Calculated properties

Task: estimate the PBEsol result for CoNi3Pd4 [R-3m].
Answer: volume 13 Å³ per atom

Q: What does MACE-MPA-0 (machine-learned potential) give for monoclinic ZrTiSi4 [Pm, No. 6]?
A: The volume is 16 Å³ per atom.

Task: estimate the MACE-MPA-0 (machine-learned potential) result for Pb2LaNbO6 [Pmm2].
Answer: volume 18 Å³ per atom

Task: estimate the LDA result for orthorhombic Sn2GeSiO8 [Imm2, No. 44].
Answer: volume 10 Å³ per atom

Q: What does PBE give for L12 Fe3Ga [Pm-3m]?
A: The volume is 12 Å³ per atom.
Experimentally, Fe3Ga (Pm-3m) has a volume of 12.67 Å³/atom (diffraction).

Q: What does PBEsol give for Ga3InO6 [P1]?
A: The volume is 12 Å³ per atom.

Q: What does MACE-MPA-0 (machine-learned potential) give for monoclinic In3GaTe2Se2 [C2, No. 5]?
A: The volume is 32 Å³ per atom.

Q: What does AM05 give for Zn4S3O [Pm-3m]?
A: The volume is 14 Å³ per atom.

Task: estimate the vdW-DF-cx result for orthorhombic Cs2Y2Hg2SeS5 [Amm2, No. 38].
Answer: volume 28 Å³ per atom

Task: estimate the PBE result for cubic La4P3N [Pm-3m, No. 221].
Answer: volume 26 Å³ per atom

Q: What does PBE give for orthorhombic HfGeW2O10 [Pmm2, No. 25]?
A: The volume is 13 Å³ per atom.

Task: estimate the PET-OMAD-S+D3(BJ) (machine-learned potential) result for monoclinic HfSn2Se6 [C2/m, No. 12].
Answer: volume 24 Å³ per atom